Within r²SCAN, BaPtSi<sub>3</sub> (space group I4mm) is found to have a maximum phonon energy of 45 meV.
BaTaS<sub>3</sub> (space group P6<sub>3</sub>/mmc) was studied in PBEsol with spin–orbit coupling, where its ω<sub>p</sub> equals 2.5 eV, its Fermi velocity v<sub>F</sub> (rms) equals 0.45 ×10⁶ m/s, its density of states at the Fermi level for both spins equals 0.26 per eV per atom, its electron–phonon coupling constant λ equals 0.49, its transport EPC parameter equals 0.59 and its energy below which phonons contribute 50% of the transport coupling constant λ<sub>tr</sub> equals 17 meV.
TbOCl (space group P4/nmm) (at 600 K) was studied in r²SCAN, where its 50% thermal conductivity accumulation frequency at 100 nm grain size equals 106 cm⁻¹ and its 90% thermal conductivity accumulation frequency at 100 nm grain size equals 448 cm⁻¹.
Hole carriers in ZrI<sub>2</sub> (space group Pmn2<sub>1</sub>) was studied in HSE06 with spin–orbit coupling, where its maximum PF/τ at 300 K equals 8.8 ×10¹⁰ W/(m K² s), its maximum PF/τ at 600 K equals 25 ×10¹⁰ W/(m K² s) and its maximum PF/τ at 900 K equals 39 ×10¹⁰ W/(m K² s).
Within r2SCAN+rVV10, BaSrMgP<sub>2</sub> (space group Cmc2<sub>1</sub>) is found to have a maximum phonon frequency of 357 cm⁻¹, a maximum ω<sub>LO</sub>(Γ) of 357 cm⁻¹, an average phonon frequency of 175 cm⁻¹, a Debye temperature from the mean lattice vibrational frequency of 336 K, a width of the largest phonon bandgap of 12 cm⁻¹ and a zero-point vibrational energy (ZPVE) of 32.6 meV/atom.
Within r2SCAN and r2SCAN+rVV10, RbLaSe2 (space group R-3m) is found to have a high-frequency dielectric constant of 4.77, an ionic dielectric constant of 6.54, a real part of the refractive index of 2.18, an optical birefringence of 0.269, a sub-bandgap reflectance of 0.138 and an electronic contribution to the polarizability of 17.9 Å³ per formula unit.
LaZrO<sub>2</sub>N (space group Pnma) (at 300 K) was studied in r²SCAN, where its median MFP of heat-carrying phonons equals 24 nm, its median v<sub>g</sub> (heat carriers) equals 3.1 km/s and its thermal-conductivity-weighted median phonon lifetime equals 8.6 ps.
Within r²SCAN, BaSc<sub>2</sub>S<sub>4</sub> (space group Cmcm) (at 600 K) is found to have a lattice thermal conductivity κ<sub>L</sub> in the a direction of 1.9 W/m-K, a lattice contribution to the b-axis thermal conductivity of 1.1 W/m-K and a lattice thermal conductivity along the c axis of 1.6 W/m-K.
Within r²SCAN, Sm<sub>3</sub>CuSiS<sub>7</sub> (space group P6<sub>3</sub>) (at 600 K) is found to have a median MFP of heat-carrying phonons of 21 nm, a median v<sub>g</sub> (heat carriers) of 2.5 km/s and a thermal-conductivity-weighted median phonon lifetime of 7.8 ps.
stannite Cu<sub>2</sub>ZnSiTe<sub>4</sub> (space group I-42m) was studied in r2SCAN+rVV10, where its rms displacement of Te along c at 298 K equals 0.099 angstrom and its Te RMS displacement ⊥ c at 298 K equals 0.101 angstrom.
Within r²SCAN, ilmenite-type LiAsO<sub>3</sub> (at 600 K) is found to have a lattice thermal conductivity (k<sub>L</sub>) of 9.1 W/m-K, a lattice contribution to thermal conductivity in the isotopically pure limit of 9.1 W/m-K, a κ<sub>ph</sub> with boundary scattering for 100 nm grains of 6.9 W/m-K, a phononic thermal diffusivity of 2.3 mm²/s, an isochoric volumetric heat capacity of 3.92 MJ/(m³ K) and an anharmonic linewidth/frequency (heat-capacity-weighted, %) of 4.0.
ZrVSi (space group P4/nmm) was studied in r²SCAN (remark: without LO-TO splitting), where its highest Γ-point phonon frequency equals 383 cm⁻¹.
CuPtRhS<sub>4</sub> (space group Imma) was studied in r2SCAN with spin–orbit coupling (remark: The undoped crystal's own electrons and holes change the coefficient by 10 μV/K or more up to 10¹⁹ per cm³ at 600 K and up to 10²⁰ at 900 K, and the second set's often at heavier doping and lower temperature too. Those values, of which some even have their sign reversed, hang on the gap, and on giving electrons and holes the same relaxation time. r2SCAN usually makes a gap too narrow. HSE06 gives these bands a gap of 1.32 eV), where its relaxation-time-normalized electrical conductivity of the undoped crystal parallel to the a axis at 600 K equals 0.043 ×10¹⁸ per Ω m s, its relaxation-time-normalized electrical conductivity of the undoped crystal parallel to the a axis at 900 K equals 0.62 ×10¹⁸ per Ω m s, its intrinsic electrical conductivity in the b direction divided by the relaxation time at 600 K equals 0.039 ×10¹⁸ per Ω m s, its intrinsic electrical conductivity in the b direction divided by the relaxation time at 900 K equals 0.59 ×10¹⁸ per Ω m s, its ratio of c-axis electrical conductivity to relaxation time at 600 K without doping equals 0.033 ×10¹⁸ per Ω m s and its ratio of c-axis electrical conductivity to relaxation time at 900 K without doping equals 0.50 ×10¹⁸ per Ω m s.
monoclinic Ag2HgSnSeS3 (space group Cm) was studied in r2SCAN+rVV10, where its average phonon frequency equals 150 cm⁻¹, its Debye temperature from the mean lattice vibrational frequency equals 289 K, its width of the largest phonon bandgap equals 50 cm⁻¹, its zero-point vibrational energy (ZPVE) equals 28.0 meV/atom and its gravimetric heat capacity at constant volume (298 K) equals 0.264 J/g·K.
Within r²SCAN, Ag<sub>3</sub>PdSc<sub>3</sub>O<sub>8</sub> (space group C2/m) (remark: without LO-TO splitting) is found to have a highest Γ-point phonon frequency of 608 cm⁻¹.
Within r2SCAN+rVV10, Ag<sub>3</sub>NbSe<sub>4</sub> (space group P-43m) (at 600 K) is found to have a median MFP of heat-carrying phonons of 16 nm, a median v<sub>g</sub> (heat carriers) of 1.3 km/s and a thermal-conductivity-weighted median phonon lifetime of 11 ps.
Within PBEsol with spin–orbit coupling, HfAu<sub>3</sub> (space group Pmmn) is found to have a T<sub>c</sub> assuming an effective Coulomb repulsion μ* of 0.10 of 0.20 K and a T<sub>c</sub> assuming an effective Coulomb repulsion μ* of 0.16 of 0.00 K.
Within r²SCAN, CoGe (space group Pnma) (at 300 K) is found to have a cubic anharmonic force as a percentage of the harmonic force at classical thermal displacements of 16, a 100 × τ<sub>4ph</sub>⁻¹/τ<sub>total</sub>⁻¹ for heat-carrying modes of 7 and a percentage contribution of tunneling to thermal conductivity of 1.
Within r2SCAN+rVV10, MgHg<sub>2</sub>Te<sub>3</sub> (space group Cc) is found to have a gravimetric heat capacity at constant volume (298 K) of 0.179 J/g·K.
HoMoB4 (space group Pbam) (at 300 K) was studied in r²SCAN, where its cubic anharmonic force as a percentage of the harmonic force at classical thermal displacements equals 12, its 100 × τ<sub>4ph</sub>⁻¹/τ<sub>total</sub>⁻¹ for heat-carrying modes equals 2 and its percentage contribution of tunneling to thermal conductivity equals 1.
Within HSE06 with spin–orbit coupling, holes in LaInGeS4 (space group P21) is found to have an absolute Seebeck coefficient S(T = 300 K) at doping level N = 1e+18 cm⁻³ of 524 uV/K, an absolute Seebeck coefficient S(T = 300 K) at doping level N = 1e+19 cm⁻³ of 328 uV/K, an absolute Seebeck coefficient S(T = 300 K) at doping level N = 1e+20 cm⁻³ of 150 uV/K and an absolute Seebeck coefficient S(T = 300 K) at doping level N = 1e+21 cm⁻³ of 35 uV/K.
SrSiF (space group R-3m) (at 600 K) was studied in r²SCAN, where its 50% thermal conductivity accumulation frequency at 100 nm grain size equals 85 cm⁻¹ and its 90% thermal conductivity accumulation frequency at 100 nm grain size equals 196 cm⁻¹.
Within r2SCAN with spin–orbit coupling, NaBaPdH<sub>3</sub> (space group P6<sub>3</sub>/mmc) is found to have a 900 K conductivity-to-relaxation-time ratio (undoped) of 0.00023 ×10¹⁸ per Ω m s.
Experiment gives CdS (P63mc) a thermal conductivity of 20 W/(m K) (283 K, handbook value). Within r2SCAN+rVV10, CdS (space group Pmmn) (at 300 K) is found to have a lattice thermal conductivity (k<sub>L</sub>) of 2.2 W/m-K, a lattice contribution to thermal conductivity in the isotopically pure limit of 2.2 W/m-K, a κ<sub>ph</sub> with boundary scattering for 100 nm grains of 1.6 W/m-K, a phononic thermal diffusivity of 1.5 mm²/s, an isochoric volumetric heat capacity of 1.42 MJ/(m³ K) and an anharmonic linewidth/frequency (heat-capacity-weighted, %) of 2.7.